{"formula": "cubic La3RuIn", "sg": "Pm-3m, no. 221", "xc": "r²SCAN", "calculated band gap [eV]": 0.00}
{"formula": "rhombohedral TlAlF6", "sg": "R-3, no. 148", "xc": "HSE06", "calculated band gap [eV]": 5.12}
{"formula": "rhombohedral YOF", "xc": "r²SCAN+rVV10", "calculated band gap [eV]": 5.46, "lab value": "band gap 7.2 eV (powder)"}
{"formula": "monoclinic TmS2", "sg": "P2_1/c, no. 14", "xc": "HSE06", "remark": "4f levels left out", "calculated band gap [eV]": 1.03}
{"formula": "rhombohedral Tl3AsSe4", "sg": "R3m, no. 160", "xc": "HSE06", "calculated band gap [eV]": 1.29}
{"formula": "rhombohedral Ca2LaYNi8", "sg": "R3m, no. 160", "xc": "r²SCAN", "calculated band gap [eV]": 0.00}
{"formula": "Mg15Os6Sb2H36", "sg": "Imm2", "xc": "HSE06", "calculated band gap [eV]": 2.82}
{"formula": "tetragonal ordered Cs0.2Rb0.8F", "sg": "I4/m, no. 87", "xc": "r²SCAN", "calculated band gap [eV]": 6.04}
{"formula": "hexagonal BaIn2As2", "sg": "P6_3/mmc, no. 194", "xc": "HSE06", "calculated band gap [eV]": 0.08}
{"formula": "chalcopyrite MgSiP2", "sg": "I-42d", "xc": "HSE06", "calculated band gap [eV]": 1.97, "lab value": "band gap 2.03 eV (chalcopyrite, 298 K, pseudodirect, E perpendicular to c, photoconductivity)"}
{"formula": "trigonal Ga2MoO6", "sg": "P-31m, no. 162", "xc": "r²SCAN+rVV10", "calculated band gap [eV]": 2.07}
{"formula": "orthorhombic NbO2Br", "sg": "Ama2, no. 40", "xc": "HSE06", "calculated band gap [eV]": 2.65}
{"formula": "trigonal Hf2PON", "sg": "P3m1, no. 156", "xc": "HSE06", "calculated band gap [eV]": 1.01}
{"formula": "tetragonal NaAg2TaSe4", "sg": "I-42m, no. 121", "xc": "HSE06", "calculated band gap [eV]": 2.31}
{"formula": "rhombohedral K3Ag3As2", "sg": "R-3m, no. 166", "xc": "HSE06", "calculated band gap [eV]": 1.64}
{"formula": "ThSi2PoO8", "sg": "I-4m2", "xc": "HSE06", "calculated band gap [eV]": 5.41}
{"formula": "orthorhombic Cs2SnO2", "sg": "Pnma, no. 62", "xc": "HSE06", "calculated band gap [eV]": 2.50}
{"formula": "tetragonal NpSbTe", "sg": "P4/nmm, no. 129", "xc": "r²SCAN", "calculated band gap [eV]": 0.00}
{"formula": "orthorhombic ordered GaAlSe0.5S2.5", "sg": "Pmc2_1, no. 26", "xc": "HSE06", "calculated band gap [eV]": 3.19}
{"formula": "KBeSb", "sg": "P63/mmc", "xc": "HSE06", "calculated band gap [eV]": 1.40}
{"formula": "rhombohedral NaYTe2", "sg": "R-3m, no. 166", "xc": "HSE06", "calculated band gap [eV]": 1.84}
{"formula": "tetragonal ThNBr", "sg": "P4/nmm, no. 129", "xc": "DD-r²SCANH with spin-orbit coupling", "calculated band gap [eV]": 4.14}
{"formula": "monoclinic HfNF", "sg": "P2_1/m, no. 11", "xc": "HSE06", "calculated band gap [eV]": 3.37}
{"formula": "rhombohedral ZnZrF6", "sg": "R-3, no. 148", "xc": "BEEF-vdW", "calculated band gap [eV]": 6.31}
{"formula": "tetragonal CsCaBi", "sg": "P4/nmm, no. 129", "xc": "evGW0", "calculated band gap [eV]": 1.99}
{"formula": "RbPbSnTe2Cl", "sg": "Pmn21", "xc": "HSE06", "calculated band gap [eV]": 1.21}
{"formula": "Na2Pt2O3", "sg": "P41212", "xc": "r²SCAN", "calculated band gap [eV]": 1.22}
{"formula": "K4GeO4", "sg": "P-1", "xc": "HSE06", "calculated band gap [eV]": 4.54}
{"formula": "orthorhombic Y3InO6", "sg": "Pcca, no. 54", "case": "no spin", "xc": "r²SCAN", "calculated band gap [eV]": 3.51, "lab value": "Y1.5In0.5O3 (alloy, Ia-3): band gap 4.7 eV (film, UV-vis transmission)"}
{"formula": "tetragonal NaAlSe2", "sg": "I4/mcm, no. 140", "xc": "DD-RSH-CAM with spin-orbit coupling", "calculated band gap [eV]": 3.89}
{"formula": "monoclinic LiSO3Cl", "sg": "C2/m, no. 12", "xc": "HSE06", "calculated band gap [eV]": 6.44}
{"formula": "orthorhombic NaSr2GdO4", "sg": "Cmmm, no. 65", "xc": "r²SCAN", "calculated band gap [eV]": 4.26}